Simulation summary

With r2SCAN meta-GGA, we obtain for the neutral indium vacancy (site 1 of 2) in ordered In0.5Ga0.5N in Cc (32-atom simulation cell, with respect to the elemental phases) a defect formation enthalpy ΔHf of 6.00 eV.
Calculations on an AsHfPd(10-10) slab in P-62m (film thickness 23.0 Å) with HSE06 hybrid DFT yield a DOS within ~0.2 eV of EF of 0.459 states/eV per atom.
With r2SCAN+SOC, we obtain for PtRh3Ru8 in P-1 (middle one of the dopant pairs) (remark: doubtful: it includes the strain energy of another functional's geometry) an energy change ΔE on forming the pair from isolated defects of -0.012 eV.
Calculations on Ag substituting for Mn (next to 6 Al and 6 Mn) in gamma2-Mn5Al8 in R3m (1 in 10) with r2SCAN meta-GGA yield a substitutional energy of 0.70 eV.
Calculations on CsNa2S4Ta in I-42m with r2SCAN+rVV10 yield a computed width of the largest electronic gap close to EF of 2.927 eV and a computed electronic gap between occupied and empty levels of 2.927 eV.
Calculations on substitutional tin on the titanium site in Pd2Ti in I4/mmm (1 out of 9) with HSE06 hybrid DFT yield a substitutional energy of 0.30 eV.
With r2SCAN+rVV10, we obtain for substitutional cobalt on the gallium site in Ga2S3 in I41md (1 out of 16) (remark: doubtful) a substitutional energy of 2.11 eV.
Calculations on a CY2(11-20) slab in P-3m1 (film thickness 5.3 Å) with r2SCAN meta-GGA yield a specific surface energy of 1.34 J/m².
With r2SCAN meta-GGA, we obtain for substitutional phosphorus on the sulfur site (next to 4 Cd) in Cd4MgS2Se3 in Cm (1 out of 6) a lattice constant a of 7.316 Å, a b of 4.225 Å, a lattice parameter c of 17.56 Å, a mean distance between the dopant and its 4 nearest neighbours of 2.507 Å and a relative change in mean atomic volume of -0.027 %.
With DFT (PBEsol), we obtain for AlCoGd3S7 in P63 a maximum local spin moment of 6.925 μ_B.
With PET-OMAD-S (machine-learned potential), we obtain for a GaIn2Sb3(110) slab in C2/m (film thickness 8.6 Å) a specific surface energy of 0.50 J/m².
With HSE03, we obtain for a CoGe3La(100) slab in I4mm (film thickness 4.3 Å) (remark: doubtful: it includes the strain energy of another functional's geometry) a specific surface energy of 1.18 J/m².
Calculations on substitutional tin on the indium site (site 1 of 2) in InNa3P2 in P21/c (1 out of 8) with DFT (PBEsol) (remark: doubtful) yield a substitutional energy of 0.59 eV.
Calculations on the (11-20) surface of MgBeSe2 in P3m1 (7.8 Å film) with PBE0@PBE yield an ionization potential (IP) of 6.96 eV.
Calculations on the (010) surface of Sr5Ca in Pmmn (18.7 Å film) with rev-vdW-DF2 yield a computed electronic band gap of 0.00 eV.
Calculations on the neutral manganese vacancy in MnPt2Zr in I4/mmm (32-atom host supercell) with DFT (PBEsol) yield a DOS within ~0.4 eV of EF of 0.671 states/eV per atom, a spin polarization near EF of -41.03 %, a total magnetic moment per cell of 24.49 μ_B and a maximum local spin moment of 3.738 μ_B.
With DFT (PBEsol), we obtain for AlC4Nb2Ti in C2/m a lowest zone-centre optic mode frequency (negative when imaginary) of 177.2 cm⁻¹.
Calculations on a Ca2O4Zr(010) slab in Pbam (film thickness 19.6 Å) with SCAN+rVV10 yield an EA of 1.26 eV.
Calculations on an Al2InIr2NiTi3(010) slab in Amm2 (film thickness 18.7 Å) with DFT (PBEsol) yield a specific surface energy of 2.80 J/m².
Calculations on FeLiO3 in R-3 with HSE06 hybrid DFT yield a computed width of the largest electronic gap close to EF of 2.561 eV, a computed electronic gap between occupied and empty levels of 2.561 eV and a maximum local spin moment of 2.758 μ_B.
With HSE06 hybrid DFT, we obtain for Ge3Si in Pmc21 a computed electronic band gap of 0.68 eV.
With optB88-vdW, we obtain for Mo5TaTi2 in P42/mmc a DOS within ~0.4 eV of EF of 1.004 states/eV per atom.
Calculations on Heusler Cu2ErIn with MACE-MPA-0 (machine-learned potential) yield a volume per atom of 18.3 Å3/atom. In the lab, Cu2ErIn (Fm-3m) shows a volume of 17.58 Å³/atom (diffraction).
Calculations on a neutral F interstitial in InGaAlSb3 in P3m1 (36-atom cell) with DFT-LDA yield a computed electronic gap between occupied and empty levels of 0.000 eV.